1. SrCa2In2N4 (Pnnm): r2SCAN meta-GGA computed smallest valence-to-conduction band separation at the same k-point 0.78 eV
2. Mn3TeO6 (R3): r2SCAN+U (remark: the magnetic order is undecided) largest local moment 4.20 μ_B, magnetization 0.50 T, energetic preference for ferromagnetism over the lowest-lying alternative ordering -28.7 meV per magnetic atom
3. FeO (P42/mmc): r2SCAN+U largest altermagnetic band splitting 1.96 eV, average altermagnetic (AM) splitting of opposite-spin bands 0.614 eV, energy by which the lowest altermagnetic ordering is favored over its best non-AM competitor 3.3 meV per magnetic atom
4. CuTiTaO₅ (P2₁/c, No. 14): HSE06 hybrid DFT computed smallest valence-to-conduction band separation at the same k-point 2.63 eV
5. TiWF₆ (P1̄, No. 2): r2SCAN+U computed E_gap 1.96 eV
6. GaAl₂MoTe₆ (Pnma, No. 62): r2SCAN+rVV10 mass density 5.76 g/cm³, decomposition energy (negative if stable) 45 meV per atom, cohesive energy E_c 3.55 eV per atom
7. YAlAs₂ (Pmn2₁, No. 31): r2SCAN+rVV10 cell volume per atom 23.7 Å³ per atom
8. MgSe (P4̄3m, No. 215): DD-RSH-CAM with spin-orbit coupling computed E_gap 4.65 eV [experiment: MgSe (zinc blende, F-43m): band gap = 4.05 eV (300 K)]
9. YZrO₂N (P6₃cm, No. 185): r2SCAN meta-GGA mass density 5.39 g/cm³, decomposition energy (negative if stable) -20 meV per atom, cohesive energy E_c 7.22 eV per atom
10. cubic PbF₂: r2SCAN meta-GGA mass density 7.84 g/cm³, decomposition energy (negative if stable) -196 meV per atom, cohesive energy E_c 4.08 eV per atom [experiment: density = 7.79 g/cm³ (fluorite, 300 K, X-ray density); PbF2 (phase not stated): cohesive energy = 3.51 eV per atom (heats of formation)]
11. LiCuV2O6 (P-1): r2SCAN+U enthalpy of formation -2.08 eV per atom
12. BaHfAg₄ (Pmma, No. 51): r2SCAN meta-GGA cell volume per atom 23.7 Å³ per atom
13. CuMoF₅ (P1̄, No. 2): r2SCAN+U bulk elastic modulus 39 GPa
14. Bi₂O₃ (P4̄2₁c, No. 114): r2SCAN meta-GGA bulk elastic modulus 35 GPa [experiment: bulk modulus = 38 GPa (powder, synchrotron X-ray diffraction in a diamond anvil cell)]
15. AuIrO₄ (C2/c, No. 15): r2SCAN meta-GGA mass density 10.74 g/cm³, decomposition energy (negative if stable) 158 meV per atom, cohesive energy E_c 4.03 eV per atom, DOS(E_F) 0.47 per eV per atom
16. CuHgPCl (Cmmm, No. 65): r2SCAN+rVV10 enthalpy of formation -0.35 eV per atom
17. MoNiIrSi₂ (P2₁/m, No. 11): r2SCAN meta-GGA enthalpy of formation -0.54 eV per atom
18. CoSnF7 (P-1): HSE06+D3 cell volume per atom 13.8 Å³ per atom
19. RuAl₂Sn₄ (C2, No. 5): r2SCAN meta-GGA mass density 5.82 g/cm³, decomposition energy (negative if stable) 126 meV per atom, cohesive energy E_c 3.99 eV per atom, DOS(E_F) 0.23 per eV per atom
20. 413 MAX phase AlTi₄N₃: r2SCAN meta-GGA net spin moment 0.00 μB/atom
21. In₂B (P6/mmm, No. 191): r2SCAN meta-GGA enthalpy of formation 0.24 eV per atom
22. LiMnP (P4/nmm, No. 129): HSE06 hybrid DFT enthalpy of formation -0.78 eV per atom
23. ScMgNi5 (R-3m): r2SCAN meta-GGA (remark: the magnetic order is undecided) largest local moment 0.52 μ_B, magnetization 0.16 T, absolute value of the spin polarization at E_F 38 %, energetic preference for ferromagnetism over the lowest-lying alternative ordering 0.0 meV per magnetic atom
24. FeRhO2(SO4) (P21/c): r2SCAN+U+rVV10 computed E_gap 0.00 eV